According to PBEsol, Ta2O5 (Cmmm, orthorhombic) (-0.5% biaxial strain in the (001) plane) has a volume of 13.7 Å³/atom. Experimentally, unstrained Ta2O5 (Pmmm) has a volume of 12.73 Å³/atom (diffraction).
According to PBE, Sc3LuO6 (R3, rhombohedral) has a volume of 12.2 Å³/atom.
At the PBEsol level, Nb3CrS6 (P6322, hexagonal) (+1.5% biaxial strain in the (10-10) plane, other dimensions held) shows a spin polarisation near the Fermi level of 61.48 %, a largest spin moment on one atom of 2.555 μB and a mean in-plane stress, positive in tension of 3.141 GPa.
According to PBEsol, Sn6In3PdAu2 (Cm, monoclinic) has a mean distance from the Pd site to its 8 nearest neighbours of 2.786 Å.
According to PW91, R-phase FeBiO3 (+1.6% uniaxial strain along [0001]) (remark: not the ground state) has a density of states within about 0.2 eV of the Fermi level of 0.640 states/eV per atom, a spin polarisation near the Fermi level of -57.20 % and a largest spin moment on one atom of 3.243 μB. Experimentally, unstrained FeBiO3 (rhombohedrally distorted perovskite, R3c) has an ordered moment of 4.11 μB (single crystal, for Fe).
According to PBE, NbTiGe2 (Cmmm, orthorhombic) (at 5 GPa) has a computed band gap of 0.00 eV.
At the PBE0@PBE level, rock salt SrO (Fm-3m, cubic) shows a computed band gap of 5.76 eV. Measurements on SrO (Fm-3m) find a band gap of 6.0 eV.
At the PET-MAD-S 1.6 (machine-learned potential) level, Sn2CuAu (P-3m1, trigonal) (+3% uniaxial strain along [1-100]) shows an energy relative to the unstrained cell of 2.972 meV/atom and a uniaxial stress, positive in tension of 1.560 GPa.